When Ni3SbSn3 in Cm is calculated with PBE, the shortest Sn–X distance (X in the first shell) is 2.553 Å and the largest Sn–ligand distance in the first coordination shell is 3.008 Å. We ran PBEsol on ordered Mg0.2Zn0.8O in R3m and found that its formation enthalpy is -1.72 eV/atom. When PtMn in P4/mmm is calculated with LDA (VWN) (remark: not the ground state), the net magnetization is 2.08 μB/atom. We ran PBEsol on In5Ni6Pd in Imm2 and found that its mean density of states in a window of roughly ±0.4 eV centred on EF is 0.598 states/eV per atom. We ran WC on MoN3Ti2 in P-3m1 (at 3 GPa) and found that its atomic volume is 9.5 A^3/atom. When ordered Si0.25Ge0.75O2 in C2 (-2% uniaxial strain along [010]) is calculated with r²SCAN, the length of lattice vector a is 7.083 Å, the lattice constant b is 6.902 Å, the lattice parameter c is 7.041 Å, the density ρ is 3.608 g cm⁻³, the average distance from each atom to its closest neighbor is 1.694 Å and the shortest O–X distance (X in the first shell) is 1.621 Å. When O3Sn2Zn in Cmm2 is calculated with SevenNet-l3i5+D3(BJ) (machine-learned potential), the K0 is 30 GPa. When Al2As5Ga2In in Cm is calculated with LDA, the harmonic mean of the directional hole effective masses is 0.126 m₀. We ran rVV10 on GeSb2S4 in R-3m (-0.5% biaxial strain in the (0001) plane) and found that its calculated energy gap is 0.00 eV. When ordered MoSe0.5Te1.5 in P3m1 (+0.75% biaxial strain in the (0001) plane) is calculated with PBE, the harmonic mean of the directional hole effective masses is 1.262 m₀. When ordered AlP0.25As0.75 in I-42m is calculated with PBE, the density ρ is 3.306 g cm⁻³, the average distance from each atom to its closest neighbor is 2.429 Å, the length of lattice vector a is 5.675 Å, the lattice parameter c is 11.35 Å and the avg. NN distance at the Al site (4 neighbors) is 2.457 Å. We ran LDA on ordered Ta0.25Nb0.75Co3 in Pmm2 (-3.6% uniaxial strain along [010], other dimensions held) and found that its mean density of states in a window of roughly ±0.4 eV centred on EF is 1.073 states/eV per atom. When zinc blende boron monophosphide in F-43m is calculated with PBE, the length of lattice vector a is 4.547 Å, the density ρ is 2.953 g cm⁻³ and the average distance from each atom to its closest neighbor is 1.969 Å. When it is measured, a = 4.538 Å (zincblende, 298 K) and the density is 2.97 g/cm³ (cubic). When S8SnTi2W in C2/m (+2% uniaxial strain along [001], other dimensions held) is calculated with PBE, the mean density of states in a window of roughly ±0.4 eV centred on EF is 0.386 states/eV per atom, the strain-induced change in total energy is 1.542 meV per atom and the axial stress under uniaxial loading (tensile positive) is 1.413 GPa. When ordered GaP0.25As0.75 in Pc is calculated with PBE0, the calculated energy gap is 2.43 eV. Experimentally, GaP0.25As0.75 (alloy, F-43m) has a band gap of 1.72 eV (film, photoluminescence). We ran SCAN on CrNbCN in R3m and found that its net magnetization is 0.50 μB/atom.